Calculated properties

compound  space group  functional  result  measured
LiZn2InS4  I-42m, no. 121  DFT (r2SCAN)  compression modulus 58 GPa  -
YSc3  Cmcm, no. 63  DFT (r2SCAN)  theoretical density 3.42 g/cm3; E_compound − E_competing phases 29 meV per atom; E_coh 4.02 eV atom⁻¹; D(EF) 0.61 per eV per atom  -
YCoC  Pmmm, no. 47  DFT (r2SCAN)  percentage of the positive CTE contribution offset by negative-Grüneisen modes at 300 K (r2SCAN) 6 %; orientationally averaged coefficient of linear thermal expansion αL at 300 K from fully quasiharmonic r²SCAN calculations 6.0 ppm/K  -
CuZn2Au3Si2Te8  P2  hybrid DFT (HSE06)  theoretical density 4.88 g/cm3; E_compound − E_competing phases 61 meV per atom  -
ThRuP8  P-31c, no. 163  hybrid DFT (HSE06)  computed electronic band gap 0.9 eV  -
monoclinic MoTe2  -  vdW-DF3-opt2  volume per atom 25 Å3/atom  MoTe2 (P63/mmc): volume = 24.96 Å³/atom (diffraction)
Zn3BeAl8O16  P63mc  an optimally tuned hybrid (PBE-based)  tuned short-range exact-exchange admixture 34.6 %; spread Ω of the Wannier function used in the optimal tuning 0.86 Å²  -
KGeNbO5  Pna21  r2SCAN+rVV10  theoretical density 3.85 g/cm3; E_compound − E_competing phases 37 meV per atom; E_coh 5.70 eV atom⁻¹  -